compound; space group; system; method; result; measured
TiSn3S4Te2Se2; Cm; -; PBE+rVV10L; electronic density of states near the Fermi level (within about 0.4 eV) 0.298 states/eV per atom; -
Ba2Mn3As2O2; I-4m2; Te substituting for As, 1 in 8; GGA-PBEsol; "electronic density of states near the Fermi level (within about 0.4 eV) 0.419 states/eV per atom; total spin moment m_s of the cell 16.02 Bohr magnetons; highest spin magnetic moment among all atomic sites 3.412 Bohr magnetons"; -
A15 Nb₃Sn; Pm3̄n; -; GGA-PBEsol; electronic density of states near the Fermi level (within about 0.4 eV) 1.165 states/eV per atom; -
HfTi3Si4; Pm; Al substituting for Si (site 1 of 4), 6.25% Al; GGA-PBEsol; electronic density of states near the Fermi level (within about 0.4 eV) 0.403 states/eV per atom; -
V₂Mo₈Ge₃Si₃; C2; neutral v_Mo (13-fold site), supercell of 32 atoms; GGA-PBE; electronic density of states near the Fermi level (within about 0.4 eV) 0.680 states/eV per atom; -
LaAl₆; P4/nbm; -; r²SCAN; electronic density of states near the Fermi level (within about 0.4 eV) 0.249 states/eV per atom; -
RhNiAs; P4/nmm; neutral As_Rh, supercell of 24 atoms; LAK; electronic density of states near the Fermi level (within about 0.4 eV) 0.348 states/eV per atom; -
famatinite Cu₃SbS₄; I4̄2m; W_Sb, substituted fraction x = 1/4; GGA-PBEsol; electronic density of states near the Fermi level (within about 0.4 eV) 0.265 states/eV per atom; -
hexagonal CuS; -; Ag_Cu (3-fold site), 4.17% Ag substitution; GGA-PBE; electronic density of states near the Fermi level (within about 0.4 eV) 0.311 states/eV per atom; -
Ni₂Ge; Pnma; -; r²SCAN; electronic density of states near the Fermi level (within about 0.4 eV) 0.445 states/eV per atom; -
MoN; P6₃/mmc; O_N, substituted fraction x = 1/16; GGA-PBE; electronic density of states near the Fermi level (within about 0.4 eV) 0.478 states/eV per atom; -
TiSnTe4; Imma; -; PBE+rVV10L; electronic density of states near the Fermi level (within about 0.4 eV) 0.637 states/eV per atom; -
fcc Li; -; -; GGA-PBEsol; "electronic density of states near the Fermi level (within about 0.4 eV) 0.511 states/eV per atom; free-carrier plasma energy averaged over all directions 6.625 eV; directionally averaged resistivity–mean free path product 9.425 10⁻¹⁶ Ω m²"; Li (Im-3m): plasma energy = 6.4 eV (by fitting optical data)
TiTa2NbC4; R3m; neutral Nb-on-Ta antisite (site 2 of 2), 32-atom cell; GGA-PBE; electronic density of states near the Fermi level (within about 0.4 eV) 0.331 states/eV per atom; -
B11 TiAu; P4/nmm; neutral Ti_Au, supercell of 32 atoms; GGA-PBE; electronic density of states near the Fermi level (within about 0.4 eV) 0.786 states/eV per atom; -
Zr₃NbC₄; R3̄m; neutral Nb_Zr (site 2 of 2), supercell of 32 atoms; GGA-PBE; electronic density of states near the Fermi level (within about 0.4 eV) 0.262 states/eV per atom; -